crystal	symmetry	case	expt.	theory	remark	result
W$_{2}$OF$_{8}$	C2/m	-	-	HSE06	-	calculated widest gap near the Fermi level 5.072 eV; calculated gap between filled and empty levels 1.066 eV
orthorhombic Ba2SiO4	Pnma	V substituting for Si, 1 in 4	-	MN15	doubtful	calculated widest gap near the Fermi level 4.806 eV
ordered In$_{0.5}$Ga$_{0.5}$P$_{0.375}$As$_{0.625}$	Pm	-	-	EV93	-	calculated widest gap near the Fermi level 0.765 eV; calculated gap between filled and empty levels 0.765 eV
MoNa$_{5}$NO$_{4}$	Cmcm	phosphorus-for-nitrogen substitution, 1-in-4 replacement	-	HSE06	-	calculated widest gap near the Fermi level 3.236 eV; calculated gap between filled and empty levels 3.236 eV
Zn$_{4}$Cd$_{2}$STe$_{5}$	P1	-	-	GW (G₀W₀@r2SCAN)	-	calculated widest gap near the Fermi level 1.927 eV; calculated gap between filled and empty levels 1.927 eV
GeAs2Te4	R-3m	Tl substituting for Ge, 1 in 4	-	HSE06	-	calculated widest gap near the Fermi level 0.444 eV; calculated gap between filled and empty levels 0.000 eV
Cs4Cu2SbBi	Amm2	neutral Sb-on-Bi antisite, 32-atom cell	-	SG4	-	calculated widest gap near the Fermi level 1.106 eV; calculated gap between filled and empty levels 1.106 eV
BiMgRb	P4/nmm	selenium-for-bismuth substitution, 1-in-8 replacement	-	r2SCAN	-	calculated widest gap near the Fermi level 0.747 eV; calculated gap between filled and empty levels 0.000 eV
weberite-type Na$_{2}$Te$_{2}$O$_{7}$	-	silver-for-sodium substitution (site 1 of 2), 1-in-8 replacement	-	r2SCAN+D3(BJ)	-	calculated widest gap near the Fermi level 0.652 eV; calculated gap between filled and empty levels 0.253 eV
C2BiO3	C2/m	neutral O vacancy (1-fold site), 36-atom cell	-	GW (G₀W₀@r2SCAN)	-	calculated widest gap near the Fermi level 3.266 eV; calculated gap between filled and empty levels 3.266 eV
SnS$_{2}$ (stannic sulfide)	I4$_{1}$/amd	lithium-for-tin substitution, 1-in-8 replacement	undoped SnS2 (2H): band gap 2.18 eV	HSE06	-	calculated widest gap near the Fermi level 1.551 eV; calculated gap between filled and empty levels 0.000 eV
Zn$_{2}$CdS$_{3}$	Imm2	neutral vacancy on the zinc sublattice, 30-atom simulation cell	-	HSE06	doubtful: the moment doesn't fit the electron count, so bands are partly filled on this k-mesh	calculated widest gap near the Fermi level 2.425 eV; calculated gap between filled and empty levels 0.000 eV; net spin moment of the cell 1.751 μB; largest spin moment on one atom 0.348 μB
PbCd5S2Se4	Cm	neutral Se vacancy (site 2 of 4), 36-atom cell	-	GW (G₀W₀@r2SCAN)	-	calculated widest gap near the Fermi level 1.832 eV; calculated gap between filled and empty levels 1.832 eV
Sr₄HfCoO₈	Cmmm, no. 65	-	-	HSE06	-	calculated widest gap near the Fermi level 2.851 eV; calculated gap between filled and empty levels 2.851 eV; largest spin moment on one atom 1.011 μB
MnCdBr$_{4}$	R$\bar{3}$m	neutral hydrogen interstitial, 24-atom simulation cell	-	HSE06	-	calculated widest gap near the Fermi level 2.801 eV; calculated gap between filled and empty levels 2.801 eV; net spin moment of the cell 19 μB; largest spin moment on one atom 4.577 μB
ThBaP$_{2}$O$_{8}$	C2/c	neutral vacancy on the phosphorus sublattice, 48-atom simulation cell	-	CAM-B3LYP	doubtful	calculated widest gap near the Fermi level 5.718 eV
B1 zinc monoxide	-	-	ZnO (wurtzite, P63mc): band gap 3.35 eV (300 K, direct)	LMBJ	-	calculated widest gap near the Fermi level 2.988 eV; calculated gap between filled and empty levels 2.988 eV
SnPb$_{4}$S$_{5}$	C2/m	neutral copper interstitial, 30-atom simulation cell	undoped Pb0.8Sn0.2S (alloy, Pnma): band gap 1.22 eV (295 K, diffuse reflectance)	rVV10	-	calculated widest gap near the Fermi level 0.247 eV; calculated gap between filled and empty levels 0.000 eV
Pb4S3Se	Pmm2	neutral Se-on-S antisite (site 1 of 2), 32-atom cell	-	HSE06	-	calculated widest gap near the Fermi level 0.873 eV; calculated gap between filled and empty levels 0.873 eV
TaZrN$_{3}$	Pnma	germanium-for-tantalum substitution, 1-in-8 replacement	-	PBEsol0	-	calculated widest gap near the Fermi level 1.044 eV; calculated gap between filled and empty levels 1.044 eV; net spin moment of the cell 1 μB; largest spin moment on one atom 0.638 μB
pyrochlore lanthanum stannate	-	niobium-for-tin substitution, 1-in-8 replacement	undoped La2Sn2O7 (pyrochlore, Fd-3m): band gap 4.5 eV	evGW@r2SCAN	-	calculated widest gap near the Fermi level 3.412 eV; calculated gap between filled and empty levels 1.741 eV
Ba2In2O5	C2/c	neutral Ba vacancy (site 2 of 2), 36-atom cell	Ba2In2O5 (Ima2): optical gap 2.94 eV (at an unstated temperature, by diffuse reflectance spectroscopy, on a polycrystal)	r2SCAN	doubtful: the moment doesn't fit the electron count, so bands are partly filled on this k-mesh	calculated widest gap near the Fermi level 0.720 eV; calculated gap between filled and empty levels 0.000 eV
CaB$_{2}$SiO$_{6}$	R$\bar{3}$	-	-	evGW@r2SCAN	-	calculated widest gap near the Fermi level 9.698 eV; calculated gap between filled and empty levels 9.698 eV
Pb$_{3}$O$_{4}$ (trilead tetraoxide)	P4$_{2}$/mbc	bismuth-for-lead substitution (6-fold site), 1-in-12 replacement	undoped Pb3O4 (red lead, P42/mbc): band gap 2.25 eV	TASK	-	calculated widest gap near the Fermi level 0.686 eV; calculated gap between filled and empty levels 0.170 eV